HfZr₅Ti₄Mn₆ (Amm2)
functional: PBE
largest spin moment on one atom: 1.450 μB

V₃PO₇ (R3m), parallel spin configuration
functional: mTASK
largest spin moment on one atom: 2.064 μB

RbNaMnH₆ (F4̄3m)
functional: WC
largest spin moment on one atom: 2.969 μB
magnetocrystalline anisotropy (positive for an easy axis): 0.000 meV/atom
magnetocrystalline anisotropy per volume (positive for an easy axis): 0.000 MJ/m³
orbital moment of the most magnetic element: 0.006 μB

Mg₂MnCl₆ (C2/m), spins antiparallel between neighbouring (010) planes
functional: r2SCAN+rVV10
largest spin moment on one atom: 4.520 μB
energy relative to the ferromagnetic start: -1.19 meV per Mn atom

FeF₃ (Pm3̄m), up-down-up-down spin configuration
functional: HSE06
largest spin moment on one atom: 4.147 μB
energy relative to the parallel start: -55.87 meV per Fe atom
measured: FeF3 (pyrochlore, Fd-3m): ordered moment = 3.32 μB (for Fe, neutron diffraction)

Ag₂CrO₂ (P3̄m1), up-up-down spin configuration
functional: HSE06
largest spin moment on one atom: 2.772 μB

CrPd₂O₆ (C2/m), spins antiparallel between neighbouring (010) planes
functional: rev-vdW-DF2
largest spin moment on one atom: 1.977 μB
energy relative to the ferromagnetic start: 0.47 meV per Cr atom

FeSnPb2O6 (R-3), R-3 order with 0% unlike pairs
functional: HSE06
largest spin moment on one atom: 3.743 μB

MnAl₃ (P4₂/mnm), +1.6% biaxial strain parallel to (001), zero out-of-plane strain
functional: r2SCAN
largest spin moment on one atom: 1.189 μB

Ti₅Co₃ (P4/mmm), pressure: 12 GPa
functional: LDA
remark: doubtful: the result may owe much to the strain of another method's geometry
largest spin moment on one atom: 0.000 μB

KUF6 (R-3)
functional: PBEsol
remark: doubtful
largest spin moment on one atom: 0.839 μB

InSnCrF₆ (P3)
functional: DD-RSH-CAM
largest spin moment on one atom: 2.652 μB

FrCrTe2 (R-3m), on the lattice of FrCrSe2
functional: MS2
largest spin moment on one atom: 2.939 μB

InMnGaCl₆ (P312)
functional: HSE06
largest spin moment on one atom: 4.547 μB

double perovskite Pb₂FeMoO₆
functional: HSE06
remark: doubtful
largest spin moment on one atom: 4.074 μB

C14H14NiO16 (P-1)
functional: LDA
largest spin moment on one atom: 1.573 μB

MgV₂O₅ (Cmcm), pressure: 6 GPa
functional: PBEsol
remark: doubtful: the result may have an error that comes from the set-up or the analysis
largest spin moment on one atom: 0.666 μB

HfVPtS₆ (Cm)
functional: r2SCAN
largest spin moment on one atom: 1.192 μB

SrNiO₃ (Pm3̄m)
functional: MN15-L
remark: doubtful
largest spin moment on one atom: 0.648 μB

Cr₂O₃ (Immm), parallel spin configuration
functional: PBEsol
largest spin moment on one atom: 2.365 μB
measured: Cr2O3 (R-3c): ordered moment = 2.76 μB (for Cr, extrapolated to 0 K)

KCdCrBr₆ (P312)
functional: LDA
largest spin moment on one atom: 2.741 μB

ilmenite NiTiO₃ (R3̄), pressure: 4 GPa
functional: r2SCANh
largest spin moment on one atom: 1.691 μB
measured: NiTiO3 (R-3) at ambient pressure: ordered moment = 2.25 μB (for Ni)

MnPdO₄ (C2/m)
functional: mBJ
largest spin moment on one atom: 2.561 μB

Ti₂Si₂O₇ (C2/m)
functional: HSE06
remark: doubtful: the run may have ended in a false, metastable or unconverged electronic or spin state
largest spin moment on one atom: 0.869 μB